Calculated properties

HSE06 gives Hf3Ru2Ni (space group I4/mmm) (I4/mmm order with 67% unlike pairs) a calculated VBM–CBM gap of 0.0 eV.

vdW-DF predicts that ZnMg2S3 (space group P3m1, #156) has a mean atomic volume of 23 Å³ per atom.

PBEsol gives Sr2AuCd3 (space group Imm2, #44) a mean atomic volume of 27 Å³ per atom.

PET-MAD-S 1.6 (machine-learned potential) predicts that ordered Ga0.2Al0.8N (space group I4/m, #87) (uniaxial [100] strain of -4.5%, laterally clamped) has an energy difference ΔE with respect to the unstrained lattice of 28.22 meV per atom and a uniaxial stress (tension positive) of -25.50 GPa.

HSEsol gives CsClF (space group I4/mmm) a calculated VBM–CBM gap of 4.8 eV.

MS2 gives FeZn6 (space group Fm-3m, #225) (ferromagnetic) a heat of formation of 0.0 eV atom⁻¹.

PET-MAD-S 1.6 (machine-learned potential) predicts that silver orthothiophosphate (Ag3PS4) (space group I-42m, #121) (biaxially strained by -1% in the (001) plane) has a mean atomic volume of 22 Å³ per atom. As measured, unstrained Ag3PS4 (Pmn21) has a volume of 21.32 Å³/atom (diffraction).

LDA gives YCd2Al2 (space group I4/mmm, #139) a density of electronic states g(E) within roughly 0.2 eV on either side of the Fermi level of 0.240 states/eV per atom.

revTPSS gives AgGa3As2Te2 (space group P-4m2) (remark: doubtful: it includes the strain energy of another functional's geometry) a heat of formation of -0.2 eV atom⁻¹.

PET-OMat-S (machine-learned potential) gives VPtGa (space group P63/mmc, #194) (remark: not the ground state) a bulk modulus K of 163 GPa.

r²SCAN+rVV10 predicts that NiTa2Cl12 (space group P-1, #2) (uniaxial [100] strain of -3.6%, laterally clamped) has a net magnetic moment μ of 0.1 μB/atom.

HSE06 predicts that ordered Ba0.25Ca0.75O (space group Cmmm, #65) (4.5 GPa) has a mean atomic volume of 15 Å³ per atom.

r2SCAN predicts that strontium hexafluorozirconate (SrZrF6) (space group Fm-3m, #225) has a heat of formation of -4.1 eV atom⁻¹.

HSE12s gives caesium silver bismuth chloride (Cs2AgBiCl6) (space group P4/mmm, #123) (ordered P4/mmm structure with 33% unlike-atom pairs) (remark: doubtful: it includes the strain energy of another functional's geometry) a relative energy E_rel (reference: Fm-3m ordering) of 65.43 meV per atom.

r2SCAN predicts that La3Ni2Sn7 (space group Cmmm, #65) has a lattice parameter along the a axis of 4.621 angstrom, a lattice parameter b of 27.78 angstrom, a cell length c of 4.635 angstrom, a volumetric mass density of 7.618 g/cm3, a mean nearest-neighbour distance of 2.797 angstrom and a smallest first-neighbour distance of lanthanum of 3.273 angstrom.

PBEsol predicts that NiAu (space group R-3m, #166) (in the unit cell of PtAu) has a density of electronic states g(E) within roughly 0.2 eV on either side of the Fermi level of 1.500 states/eV per atom, a mean Fermi speed of 2.614 10⁵ m/s, a spin polarisation near the Fermi level of -72.68 % and a largest local magnetic moment (spin contribution) of 0.569 Bohr magnetons.

SG4 predicts that BaCaHgP2 (space group Cmc21) has a harmonic average of the effective mass of holes over crystal directions of 0.242 m₀.

PBEsol predicts that Cu6Sn5 (space group C2/c, #15) has a lattice parameter along the a axis of 10.88 angstrom, a lattice parameter b of 7.258 angstrom, a cell length c of 9.786 angstrom, a volumetric mass density of 8.475 g/cm3, a mean nearest-neighbour distance of 2.578 angstrom and a conventional-cell β of 98.84 degrees. Measurements on Cu6Sn5 (C2/c) find a = 11.022, b = 7.282, c = 9.827 Å (on the paper's own axes). Measurements on Cu6Sn5 (phase not stated) find a density of 8.27 g/cm³.

PBEsol+DMFT predicts that Co4CO (space group Fdd2, #43) (in the unit cell of Co4CN) has a maximum PM-phase persistent d-shell moment of 0.596 Bohr magnetons, a maximum instantaneous local moment of a d shell of 1.599 Bohr magnetons and a quasiparticle mass renormalization of 1.863.

WC predicts that MgPb3Se4 (space group P-43m, #215) has a harmonic average of the effective mass of holes over crystal directions of 0.505 m₀.

MACE-MPA-0 (machine-learned potential) gives ordered Sn0.25Si0.75O2 (space group Immm, #71) (-1.5% uniaxial strain parallel to [100]) an energy difference ΔE with respect to the unstrained lattice of 3.117 meV per atom and a uniaxial stress (tension positive) of -7.284 GPa.

r2SCAN predicts that VWZn (space group P3m1, #156) (biaxially strained by +1% in the (11-20) plane) has a mean atomic volume of 15 Å³ per atom.

PBEsol gives Mg3TeSe2 (space group Immm) a bulk modulus K of 59 GPa.

HSE06+D3(BJ) predicts that Si2C3 (space group Imma, #74) (under biaxial strain of +2.4% in the (010) plane, other dimensions fixed) (remark: doubtful: the k-mesh, or the interpolation on it, may be too coarse) has a density of electronic states g(E) within roughly 0.2 eV on either side of the Fermi level of 0.201 states/eV per atom.

rigid-ion Morse (force field) predicts that monoclinic zirconium(IV) oxide (space group P21/c, #14) (shear strain of +4.5% between the [100] and [010] directions) has an energy difference ΔE with respect to the unstrained lattice of 12.79 meV per atom and a shear stress of 7.683 GPa.

AM05 predicts that Mg2Ga (space group P-62c, #190) (4 GPa) has a calculated VBM–CBM gap of 0.0 eV.

LAK predicts that Pt2Al3 (space group P-3m1, #164) (shear strain of +0.75% between the [0001] and [1-100] directions) has a density of electronic states g(E) within roughly 0.2 eV on either side of the Fermi level of 0.162 states/eV per atom.

LDA gives TiTaGe2Si2 (space group F222, #22) a calculated VBM–CBM gap of 0.0 eV.

PBEsol gives LuCu5 (space group P6/mmm, #191) (in the unit cell of LuNi5) a density of electronic states g(E) within roughly 0.2 eV on either side of the Fermi level of 0.501 states/eV per atom.

r2SCAN gives Mn2Al (space group I4/mmm, #139) (biaxially strained by +0.5% in the (110) plane) a density of electronic states g(E) within roughly 0.2 eV on either side of the Fermi level of 0.927 states/eV per atom, a mean Fermi speed of 2.234 10⁵ m/s, an energy difference ΔE with respect to the unstrained lattice of 0.822 meV per atom and a mean in-plane stress σ∥ (positive = tensile) of 2.256 GPa.

N12 gives FeCoSi (space group Pnma, #62) (biaxially strained by +2.4% in the (010) plane) a calculated VBM–CBM gap of 0.0 eV.

r2SCAN predicts that RuCoCuAl (space group P4mm, #99) (shear strain of +3% between the [001] and [110] directions) has a calculated VBM–CBM gap of 0.0 eV.